DFT results

Formula; Space group; System; Method; Result; experiment
C; Fmmm, No. 69; -; r²SCAN+rVV10; "a 2.456 Å; unit-cell edge length b 4.252 Å; lattice parameter c 6.679 Å"; a = 2.456, b = 4.254, c = 6.696 Å (diffraction, on the paper's own axes)
SrAg2Si2; I4/mmm, No. 139; germanium atom occupying a silicon lattice site, 1 of 10 replaced; GGA-PBE; "a 4.421 Å; lattice parameter c 10.57 Å; mean nearest-neighbor distance d_NN of the dopant site 2.411 Å; ΔV_atom/V_atom 0.724 %"; -
HfZr2N3; P-3m1; Sn substituting for Hf, 1 in 4; GGA-PBE; "a 3.272 Å; lattice parameter c 7.959 Å; average distance from the dopant site to its 6 nearest neighbors 2.376 Å; ΔV_atom/V_atom 2.652 %"; -
TaSbO5; Pm, No. 6; titanium atom occupying an antimony lattice site, 1 of 4 replaced; GGA-PBE; "a 3.887 Å; unit-cell edge length b 3.869 Å; lattice parameter c 6.829 Å; average distance from the dopant site to its 6 nearest neighbors 2.000 Å; ΔV_atom/V_atom -0.436 %"; -
LaYTa2O8; P2, No. 3; nitrogen atom occupying an oxygen lattice site (site 2 of 4), 1 of 16 replaced; GGA-PBE; "a 5.247 Å; unit-cell edge length b 5.695 Å; lattice parameter c 5.437 Å; mean nearest-neighbor distance d_NN of the dopant site 1.963 Å; ΔV_atom/V_atom 0.751 %"; -
ordered SnS0.5Se0.5; Pmn21, No. 31; bromine atom occupying a sulfur lattice site, 1 of 8 replaced; r²SCAN+rVV10; "a 4.031 Å; unit-cell edge length b 11.49 Å; lattice parameter c 4.519 Å; average distance from the dopant site to its 3 nearest neighbors 3.015 Å; ΔV_atom/V_atom 0.622 %"; -
LaTe2; Pma2, No. 28; -; GGA-PBEsol; "a 9.034 Å; unit-cell edge length b 4.501 Å; lattice parameter c 9.078 Å; density 7.091 g/cc; mean NN distance 3.211 Å; separation of the closest pair of atoms 3.089 Å"; LaTe2 (Fe2As structure, P4/nmm): density = 6.82 g/cm³
In2NP; R3m, No. 160; -; GGA-PBE; "a 3.878 Å; lattice parameter c 19.36 Å"; -
InGa3Se3S; P3m1, No. 156; -; PBE+D3(BJ); "a 3.800 Å; lattice parameter c 16.02 Å"; -
Hg3SSeTe; P3m1; -; GGA-PBE; "a 4.462 Å; lattice parameter c 10.95 Å; density 7.388 g/cc; mean NN distance 2.683 Å; separation of the closest pair of atoms 2.574 Å"; -
W2SSe2Te; P3m1; -; r²SCAN+D3(BJ); "a 3.319 Å; lattice parameter c 13.16 Å"; -
delta-MoN; P63mc; C substituting for N (site 2 of 2), 1 in 16; GGA-PBE; "a 5.752 Å; lattice parameter c 5.663 Å; average distance from the dopant site to its 6 nearest neighbors 2.166 Å; ΔV_atom/V_atom 0.178 %"; -
Cu3SSe2; Cmcm, No. 63; phosphorus atom occupying a selenium lattice site, 1 of 12 replaced; GGA-PBE; "a 3.843 Å; unit-cell edge length b 6.901 Å; lattice parameter c 17.09 Å; average distance from the dopant site to its 4 nearest neighbors 2.260 Å; ΔV_atom/V_atom -0.740 %"; -
ordered In0.25Ga0.75Se; Cm, No. 8; silicon atom occupying a gallium lattice site (site 3 of 3), Si doping level: 8.33%; PBE+D3(BJ); "a 16.17 Å; unit-cell edge length b 3.840 Å; lattice parameter c 6.675 Å; average distance from the dopant site to its 4 nearest neighbors 2.428 Å; ΔV_atom/V_atom -0.265 %"; -
diamond cubic Si; Fd-3m; Ga substituting for Si, 1 in 54; GGA-PBEsol; "a 5.439 Å; average distance from the dopant site to its 4 nearest neighbors 2.374 Å; ΔV_atom/V_atom 0.230 %"; -
SrAuSi3; I4mm, No. 107; germanium atom occupying a silicon lattice site (5-fold site), 1 of 15 replaced; r²SCAN; "a 4.428 Å; lattice parameter c 9.985 Å; average distance from the dopant site to its 5 nearest neighbors 2.620 Å; ΔV_atom/V_atom 0.873 %"; -
CoSi2; R-3m, No. 166; iron atom occupying a cobalt lattice site, -2.25% (111) epitaxial strain, dopant fraction 1/8; GGA-PBEsol; "a 3.672 Å; lattice parameter c 9.419 Å; average distance from the dopant site to its 8 nearest neighbors 2.282 Å; ΔV_atom/V_atom 0.276 %"; -
GaAlN2; R-3m; C substituting for N (next to 6 Al), 6.25% C; GGA-PBEsol; "a 2.928 Å; lattice parameter c 28.91 Å; average distance from the dopant site to its 6 nearest neighbors 2.065 Å; ΔV_atom/V_atom 1.058 %"; -
Ti2HfCN2; I4/mmm; -; GGA-PBEsol; "a 3.101 Å; lattice parameter c 12.92 Å"; -
CoAl; P63/mmc, No. 194; -; GGA-PBEsol; "a 2.681 Å; lattice parameter c 7.651 Å"; -
BaAu2; P6/mmm, No. 191; -; r²SCAN; "a 4.834 Å; lattice parameter c 4.209 Å"; a = 4.804, c = 4.119 Å (diffraction)
TiTaC2; R-3m; Zr substituting for Ta, 1 in 8; GGA-PBEsol; "a 3.108 Å; lattice parameter c 30.26 Å; average distance from the dopant site to its 6 nearest neighbors 2.252 Å; ΔV_atom/V_atom 0.917 %"; -
FeNiB; Amm2, No. 38; platinum atom occupying a nickel lattice site (site 2 of 3), 1 of 8 replaced; GGA-PBE; "a 4.268 Å; unit-cell edge length b 7.161 Å; lattice parameter c 7.195 Å; average distance from the dopant site to its 15 nearest neighbors 2.549 Å; ΔV_atom/V_atom 2.841 %"; -
Hf3Nb2Al3; P63/mcm; Sc substituting for Nb, 25% Sc; GGA-PBEsol; "a 8.030 Å; lattice parameter c 5.363 Å; average distance from the dopant site to its 8 nearest neighbors 2.789 Å; ΔV_atom/V_atom 1.597 %"; -
ordered WS1.75Se0.25; P3m1, No. 156; arsenic atom occupying a sulfur lattice site (site 7 of 7), 1 of 21 replaced; r²SCAN+D3(BJ); "a 3.195 Å; lattice parameter c 24.76 Å; average distance from the dopant site to its 3 nearest neighbors 2.532 Å; ΔV_atom/V_atom -0.103 %"; -
CdZn5S6; P3m1, No. 156; -; GGA-PBEsol; "a 3.832 Å; lattice parameter c 18.96 Å"; -
Cd3ZnS2Se2; R3m, No. 160; -; GGA-PBEsol; "a 4.128 Å; lattice parameter c 40.66 Å"; -
ordered Sn0.375Si0.125Ge0.5; P-43m, No. 215; antimony atom occupying a silicon lattice site, 1 of 4 replaced; GGA-PBEsol; "a 6.023 Å; average distance from the dopant site to its 4 nearest neighbors 2.707 Å; ΔV_atom/V_atom 2.720 %"; -
Re2C; P63/mmc, No. 194; -; GGA-PBEsol; "a 2.839 Å; lattice parameter c 9.832 Å"; a = 2.842, c = 9.858 Å (powder XRD)
HfGeSi2O8; C2, No. 5; -; GGA-PBE; "a 7.603 Å; unit-cell edge length b 7.578 Å; lattice parameter c 7.537 Å; density 3.329 g/cc; mean NN distance 1.669 Å; mean Hf–neighbor distance (4 nearest neighbors) 1.944 Å"; -
CaPd2As2; I4/mmm; -; r²SCAN; "a 4.305 Å; lattice parameter c 10.23 Å; density 7.057 g/cc; mean NN distance 2.649 Å; separation of the closest pair of atoms 2.452 Å"; a = 4.299, c = 10.102 Å
CoNbO4; C2/m; -; GGA-PBEsol; "a 12.09 Å; unit-cell edge length b 3.779 Å; lattice parameter c 6.415 Å; density 5.139 g/cc; mean NN distance 1.844 Å; cell angle beta (conventional cell) 107.8 °"; a = 12.129, b = 3.749, c = 6.512 Å (on the paper's own axes)